DFT results

crystal & space group & system & experimental value & method & remark & incompressibility [GPa] \\
\hline
ZnSr$_{3}$O$_{4}$ & Pm$\bar{3}$m, #221 & - & - & MACE-MPA-0+D3(BJ) (machine-learned potential) & - & 99 \\
ZnScSi & P$\bar{6}$m2, #187 & - & - & r²SCAN & - & 97 \\
NiPd$_{2}$Co & P2/m, #10 & - & - & EAM (force field) & - & 173 \\
ordered Sn$_{0.25}$Ge$_{0.75}$Te & R$\bar{3}$m, #166 & - & Sn0.25Ge0.75Te (alloy, R3m): bulk modulus = 34 GPa (resonant ultrasound spectroscopy at room temperature) & GGA-PBE & - & 46 \\
AgAlAs2P2 & C2 & - & - & GGA-PBEsol & - & 58 \\
In$_{3}$PAs$_{2}$ & P3m1, #156 & - & - & PET-OMat-S (machine-learned potential) & - & 51 \\
B3 silver monobromide & - & - & AgBr (rock salt, Fm-3m): bulk modulus = 40.6 GPa (298 K, adiabatic, ultrasonic pulse) & PET-OMAD-S (machine-learned potential) & - & 35 \\
Sn2Ge5Si5 & Pm & - & - & MACE-MPA-0 (machine-learned potential) & - & 72 \\
CoPt2NiAl4 & Pm & - & - & MACE-MPA-0 (machine-learned potential) & - & 166 \\
Al$_{2}$GaIn$_{4}$Sb$_{7}$ & R3m, #160 & - & - & MACE-MPA-0 (machine-learned potential) & - & 44 \\
dimanganese silicate (Mn$_{2}$SiO$_{4}$) & Fd$\bar{3}$m, #227 & - & Mn2SiO4 (Pnma): bulk modulus = 129 GPa & SevenNet-l3i5 (machine-learned potential) & not the ground state & 171 \\
CdMnSe2 & R-3m & - & - & MACE-MPA-0 (machine-learned potential) & - & 64 \\
PtCoGe$_{2}$ & P2$_{1}$, #4 & - & - & DFT-LDA & - & 151 \\
cobalt metal (Co) & Fm$\bar{3}$m, #225 & - & bulk modulus = 182 GPa (300 K) & MACE-MPA-0 (machine-learned potential) & - & 206 \\
Sn$_{2}$Au$_{3}$Ag$_{3}$ & Pm, #6 & - & - & SevenNet-0 (machine-learned potential) & - & 72 \\
CaMg$_{2}$AsBi & P3m1, #156 & - & - & PET-OMAD-S (machine-learned potential) & - & 42 \\
TaC & P63/mmc & started as wurtzite & TaC (Fm-3m): bulk modulus = 330 GPa (298 K, isothermal) & MACE-MPA-0 (machine-learned potential) & - & 284 \\
WZrC$_{2}$ & Pmm2, #25 & - & - & PET-MAD-S 1.6 (machine-learned potential) & - & 258 \\
ordered Ge$_{0.25}$Si$_{0.75}$ & Cmcm, #63 & - & - & PET-OMat-S (machine-learned potential) & - & 80 \\
zinc-blende magnesium monoxide & - & - & MgO (Fm-3m): bulk modulus = 162.8 GPa (single crystal, adiabatic, ultrasonic) & GGA-PBEsol & - & 122 \\
W$_{5}$Ge$_{3}$ & P6$_{3}$/mcm, #193 & - & - & GGA-PBEsol & - & 253 \\
pyrochlore Lu2Hf2O7 & Fd-3m & - & - & r2SCAN+rVV10 & - & 191 \\
GaAg$_{6}$Sb & Pmm2, #25 & - & - & GGA-PBEsol & - & 103 \\
ordered Sc$_{0.5}$In$_{0.5}$N & C2/m, #12 & - & - & PET-MAD-S 1.6+D3(BJ) (machine-learned potential) & - & 199 \\